Calculated properties

Within PBEsol+SOC, CoMn₂Ge in F-43m (remark: doubtful) is found to have a net moment of 0.73 μB per atom. In experiments on it, the saturation moment per atom is 0.7475 μB (polycrystal, 5 K, SQUID). Within DFT-LDA, NiAs-type VP in P6₃/mmc (starting prototype: NiAs) (remark: doubtful) is found to have a mean Fermi velocity of 2.438 10⁵ m/s. Sn₃Si₄ in R-3m was studied in GGA-PBEsol, where its elastic constant C33 equals 133.4 GPa, its elastic constant C44 equals 35.43 GPa, its Poisson's ratio (Hill average) equals 0.247, its Vickers hardness (empirical estimate) equals 5.901 GPa, its longitudinal speed of sound in a polycrystal equals 5.211 km/s and its transverse speed of sound in a polycrystal equals 3.018 km/s. GeSbAs₂ in Cm was studied in PBEsol+SOC, where its density of states within about 0.2 eV of the Fermi level equals 0.386 states/eV per atom and its mean Fermi velocity equals 8.407 10⁵ m/s. Within r²SCAN, Y₂O₃ in Pbcn (at 10 GPa) is found to have a volume of 13.3 Å³ per atom. In experiments on Y2O3 (Ia-3) at ambient pressure, the volume is 14.81 Å³/atom (diffraction). Within GGA-PBEsol, ZnRh₄Mg₂Si in P4/mmm (remark: without LO-TO splitting) is found to have a top optical phonon of 371 cm⁻¹. LaCu2Ga in R-3m was studied in GGA-PBEsol, where its bulk modulus equals 82 GPa. Cu2HgSnTe4 in I-42m (+2.25% biaxial strain in the (001) plane, other dimensions held) was studied in r²SCAN0, where its calculated band gap equals 1.14 eV. SnPb₅Te₆ in P-3m1 was studied in DD-r²SCANH, where its calculated smallest direct gap equals 1.000 eV. Within AM05, Ti2AlC in R-3m (-1.5% biaxial strain in the (11-20) plane) is found to have a volume of 13.3 Å³ per atom. Within PET-OMat-S (machine-learned potential), BiGaS₂ in P2/c is found to have an energy of formation of -0.39 eV per atom. Within TM, IrMnTe in F-43m is found to have a density of states within about 0.2 eV of the Fermi level of 0.426 states/eV per atom, a mean Fermi velocity of 4.869 10⁵ m/s, a spin polarisation near the Fermi level of 96.72 % and a largest spin moment on one atom of 3.731 μB. Within r²SCAN, AgRbI₂O₆ in Pm (with the lattice vectors of RbKI₂O₆) is found to have a lowest optical phonon at the zone centre (negative if imaginary) of -52.83 cm⁻¹, a mean electronic relative permittivity of 3.674 and a long-wavelength refractive index (mean over directions) of 1.917. In₂Sc₃YN₆ in P2/m was studied in r²SCAN, where its calculated band gap equals 1.25 eV. Within HSE, Al₂ZnPtSr in I4mm is found to have a density of states within about 0.2 eV of the Fermi level of 0.449 states/eV per atom, a shear modulus (Hill average) of 31.44 GPa, a Young's modulus (Hill average) of 81.84 GPa, an elastic constant C11 of 99.09 GPa, an elastic constant C12 of 41.44 GPa and an elastic constant C13 of 57.96 GPa. LaZrAg2Sb2 in P-3m1 was studied in AM05, where its calculated band gap equals 0.00 eV.